Formula; Symmetry; Case; Method; Remark; Result; expt.
C12H16CdN2O8; C2/m; at 6 GPa; r²SCAN+D3(BJ); -; "longest distance from C to its first shell of neighbours 1.477 Å; change in volume -16.71 %"; -
Pb3O4; P42/mbc; -2.4% uniaxial strain along [110]; r2SCAN; -; volume 19 Å³ per atom; unstrained Pb3O4 (P42/mbc): volume 18.20 Å³/atom (293 K, diffraction)
Nb2CSe2; No. 166; +2% equibiaxial strain in (0001), other strain components zero; r²SCAN+D3(BJ); -; "mean distance to the nearest neighbour 2.411 Å; shortest distance from Se to its first shell of neighbours 2.630 Å; longest distance from Se to its first shell of neighbours 2.630 Å"; -
BaCaPd2Si2; No. 99; -; HSE06; doubtful: it includes the strain energy of another functional's geometry; formation energy -0.7 eV per atom; -
ZrMn2Pd9; No. 123; uniaxial strain ε = -1.2% along [100]; PBEsol+DMFT; -; "largest lasting moment of a d shell in the paramagnet 4.058 μB; largest instantaneous moment of a d shell 4.144 μB"; -
Cs4CrSe4; No. 121; -; HSE06; -; calculated band gap 2.0 eV; -
Ga4Al2PSb5; No. 146; -4.5% equibiaxial strain in (10-10), other strain components zero; HSE06; -; calculated band gap 0.7 eV; -
Cu2ZnSnS3Se; No. 9; -; HSE06; -; calculated band gap 0.0 eV; -
Sc3Te4; No. 12; -; SCAN; -; density of states within about 0.2 eV of the Fermi level 0.495 states/eV per atom; -
Ni2Al; No. 62; -; PBEsol; -; volume 11 Å³ per atom; -
K2CaTiSe4; No. 1; -; r2SCAN; -; "hole mass (harmonic mean over directions) 0.710 m_e; energy relative to the P2/m order -20.65 meV/atom"; -
Ca2Cu3AlSn4; P-4m2; -; optB88-vdW; -; density of states within about 0.2 eV of the Fermi level 0.281 states/eV per atom; -
VAg4; No. 12; -; PBEsol; -; volume 16 Å³ per atom; -
pyrite-type GeN2; -; under uniaxial strain of -3% in the [111] direction, other dimensions fixed; evGW@r²SCAN; -; "calculated smallest direct gap 5.365 eV; median energy of the optical transitions 10.99 eV"; -
Nb3Mo5; P4/mmm; -; PET-OMAD-S (machine-learned potential); -; "elastic constant C44 60.72 GPa; Poisson's ratio (Hill average) 0.344; longitudinal speed of sound in a polycrystal 5.713 km/s; transverse speed of sound in a polycrystal 2.789 km/s; elastic Debye temperature 369.7 K"; -
Ni2ZrTi; No. 12; external pressure of 7.5 GPa; PBEsol; -; volume 14 Å³ per atom; -
Pb2Hg3SeTe4; I4mm; -; HSE06; -; density of states within about 0.2 eV of the Fermi level 0.272 states/eV per atom; -
Sr2PtAuGa12; No. 139; -; PBEsol; -; "density of states within about 0.4 eV of the Fermi level 0.281 states/eV per atom; shear modulus (Hill average) 27.95 GPa; Young's modulus (Hill average) 74.33 GPa; elastic constant C11 100.7 GPa; elastic constant C12 52.21 GPa; elastic constant C13 59.10 GPa"; -
Ba4Hf3O10; No. 139; -; HSE06; -; calculated band gap 5.1 eV; -
SiGeO4; No. 65; -; GW (G₀W₀@PBE); -; calculated smallest direct gap 5.337 eV; -
MgBeZn2O4; No. 121; -; HSE06; -; formation energy -2.1 eV per atom; -
Zr2FeIr; No. 123; 120° magnetic spiral; PBEsol; doubtful; energy relative to the parallel start 21.40 meV per Fe atom; -
CoPt3Ni4; No. 12; -; HSE06; -; magnetic moment 0.8 μB per atom; -
LiZrPtIn; P4/nmm; -; vdW-DF; -; volume 20 Å³ per atom; -